Simulation summary

| Formula | Space group | System | Method | Remark | Result | measured |
|---|---|---|---|---|---|---|
| orthorhombic GeAsSe | Pnna | +1.5% biaxial strain in the (001) plane | r²SCAN+D3(BJ) | - | lattice parameter a 5.158 Å; b-axis lattice constant 10.33 Å; lattice parameter c 11.71 Å; D_calc 4.824 g/cm3; average nearest-neighbour interatomic distance 2.402 Å; shortest Ge–neighbor distance in the first coordination shell 2.364 Å | GeAsSe (Pnna): a = 5.062, b = 10.117, c = 11.687 Å (diffraction, on the paper's own axes); unstrained GeAsSe (Pnna): density 5.03 g/cm³ (X-ray density, X-ray diffraction) |
| Tl2Cu2ZrSe4 | C2/m | +0.5% biaxial strain in the (001) plane | PET-MAD-S 1.6 (machine-learned potential) | - | volume 23.8 Å³ per atom | - |
| Pd4NiAgSn2 | Pmmm | - | GGA-PBEsol | - | E_form -0.36 eV per atom | - |
| orthorhombic Fe₅Al₃ | Cmmm | +1.5% uniaxial strain along [001] | PBEsol+DMFT | - | maximum long-time d-shell magnetic moment in the paramagnetic phase 2.081 μ_B; largest instantaneous d-shell magnetic moment 2.451 μ_B | - |
| BaPbCl | R-3m | - | SevenNet-0+D3(BJ) (machine-learned potential) | without LO-TO splitting | highest optical phonon frequency at Γ 143 cm^-1 | - |
| cubic LiHfPd₂ | Fm3̄m | on the lattice of MgHfPd2 | GGA-PBEsol | - | DOS near E_F (about ±0.2 eV) 0.618 states/eV per atom; average v_F 5.780 10⁵ m/s; isotropic shear modulus μ (Hill approximation) 17.13 GPa; Hill Young's modulus E_H 48.52 GPa; elastic modulus C11 106.0 GPa; elastic modulus C12 92.23 GPa | - |
| tetragonal CsLi₂Br₃ | P4̄m2 | - | r²SCAN | - | compression modulus 19 GPa | - |
| Zr2MoSiC4 | P3m1 | - | PBEsol+DMFT | - | maximum long-time d-shell magnetic moment in the paramagnetic phase 0.193 μ_B; largest instantaneous d-shell magnetic moment 1.748 μ_B; quasiparticle mass enhancement 1.078 | - |
| rhombohedral Sr₂TeBr₂ | R3̄m | - | rev-vdW-DF2 | without LO-TO splitting | highest optical phonon frequency at Γ 158 cm^-1 | - |
| trigonal In₅AlP₅Bi | P3m1 | - | GFN1-xTB (tight binding) | - | elastic modulus C44 17.01 GPa; ν_VRH 0.342; polycrystalline longitudinal sound velocity 4.259 km s⁻¹; aggregate shear-wave velocity V_S 2.085 km s⁻¹; elastic Debye temperature θ_D 230.6 K | - |
| tetragonal MgMnZn₂N | P4/mmm | - | LAK | not the ground state | magnetic moment 0.76 Bohr magnetons per atom | - |
| rhombohedral CdHg₃S₄ | R3m | - | r²SCAN | - | D_calc 6.729 g/cm3; average nearest-neighbour interatomic distance 2.563 Å; lattice parameter a 4.192 Å; lattice parameter c 40.99 Å; average distance from the S site to its 4 nearest neighbors 2.565 Å | - |
| tetragonal Ba₄CaO₅ | I4/m | - | GGA-PBEsol | - | elastic Debye temperature θ_D 324.6 K | - |
| orthorhombic Cs₃NaSe₄ | Immm | on the lattice of Cs3NaTe4 | GGA-PBEsol | - | effective mass of electrons 0.49 m_e | - |
| rhombohedral Y₂IrCo₃ | R3̄m | - | r²SCAN+rVV10 | - | magnetic moment 0.66 Bohr magnetons per atom | - |
| monoclinic BiS₂ | C2/m | -0.8% uniaxial strain along [001] | evGW0@r²SCAN | - | calculated bandgap energy 1.56 eV | unstrained BiS2 (C2/m): optical gap 1.1 eV (at an unstated temperature, by UV-Vis-NIR spectroscopy) |